Ba2ZrS4 (space group I4/mmm) by vdW-DF-cx → lattice constant a 4.934 Å, lattice constant c 15.639 Å; vs expt.: a = 4.854, c = 15.911 Å (single crystal, 100 K, single-crystal X-ray diffraction)
K2WO4 (space group C2/m) by r²SCAN, corrected for spin-orbit coupling → formation energy -2.37 eV per atom; vs expt.: formation enthalpy = -1582 kJ/mol (298.15 K, assessed thermochemical value)
alpha-CdSO4 by r²SCAN0 → volume 12.1 Å³ per atom; vs expt.: volume = 12.12 Å³/atom (diffraction)
orthorhombic LiInS2 by r²SCAN0 → lattice constant a 6.904 Å, lattice constant b 8.071 Å, lattice constant c 6.492 Å; vs expt.: a = 6.874, b = 8.033, c = 6.462 Å (orthorhombic wurtzite-type (beta-NaFeO2 type), Pna21 setting, X-ray diffraction, on the paper's own axes)
B2 HfCo by vdW-DF-cx → volume 15.1 Å³ per atom; vs expt.: volume = 15.84 Å³/atom (diffraction)
SrB4O7 (space group Pmn21) by vdW-DF-cx → formation energy -2.74 eV per atom; vs expt.: formation enthalpy = -3332.6 kJ/mol, or -2.8783 eV/atom (orthorhombic, 298 K)
B2 ScAg (space group Pm-3m) by RPBE → formation energy -0.27 eV per atom; vs expt.: formation enthalpy = -52.5 kJ/mol
BiTaO4 (space group Pnna) by vdW-DF2 → formation energy -2.52 eV per atom
alpha-AlH3 by PBE0 → volume 8.3 Å³ per atom; vs expt.: AlH3 (Pnnm): volume = 9.52 Å³/atom (293 K, diffraction)
PdPb2 (space group I4/mcm) by r²SCAN+rVV10 → formation energy -0.23 eV per atom
antifluorite Na2S (space group Fm-3m) by PBE+D3 → bulk modulus 32 GPa; vs expt.: bulk modulus = 49.4 GPa (antifluorite)
LiI (space group Fm-3m) by B3LYP → bulk modulus 18 GPa; vs expt.: bulk modulus = 17.08 GPa (rock salt, single crystal, 295 K, isothermal, converted from adiabatic, ultrasonic pulse)